First-principles data

Crystal	Space group	System	Method	Remark	Volume [Å³ per atom]	lab value
wurtzite InP	P63mc	-	GGA-PBE	-	26.4	InP (F-43m): volume 25.41 Å³/atom (diffraction)
Cs2LiSbCl6	P4/mmm	-	PET-OMat-S (machine-learned potential)	-	32.3	-
SbBN2	Pmmn	under an applied pressure of 1.5 GPa	rev-vdW-DF2	-	11.4	-
SnGeTi2O8	Pmmm	[001] axis strained uniaxially by +0.8%	rigid-ion Morse (force field)	-	10.6	-
hexagonal close-packed Ir	-	under an applied pressure of 10 GPa	r²SCAN	-	14.0	Ir (Fm-3m) at ambient pressure: volume 14.15 Å³/atom (diffraction)
TiGeO4	Cmmm	ε_biax = +0.8% in the (001) plane	rigid-ion Morse (force field)	-	10.0	-
MnCoSn2O6	R3	-3% biaxial strain in the (0001) plane	GGA-PBE	not the ground state	11.6	-
3C-SiC	F-43m	+3% biaxial strain in the (110) plane	Vashishta (force field)	-	10.8	unstrained SiC (F-43m): volume 10.35 Å³/atom (diffraction)
TiSeO4	P2/m	at 7.5 GPa	GGA-PBEsol	-	10.5	-
PdAu2In3	R3m	ε_biax = +0.5% in the (0001) plane	GGA-PBE	-	23.1	-
ordered ZnS0.5Se0.5	P3m1	-	GGA-PBEsol	-	20.8	-
In3B2P3Sb2	R3m	under an applied pressure of 4 GPa	PET-OMAD-S (machine-learned potential)	-	20.3	-
Zr2N	P42/mnm	+1.2% uniaxial strain along [001]	r²SCAN	-	16.3	-
Mn2FeCo	Pmmm	ε_biax = +1.5% in the (001) plane	LDA	-	10.6	-
ordered PtGe0.25Si0.75	Pm	-	GGA-PBE	-	15.9	-
VN	Fm-3m	under an applied pressure of 9 GPa	MACE-MPA-0 (machine-learned potential)	-	8.2	VN (Fm-3m) at ambient pressure: volume 8.79 Å³/atom (diffraction)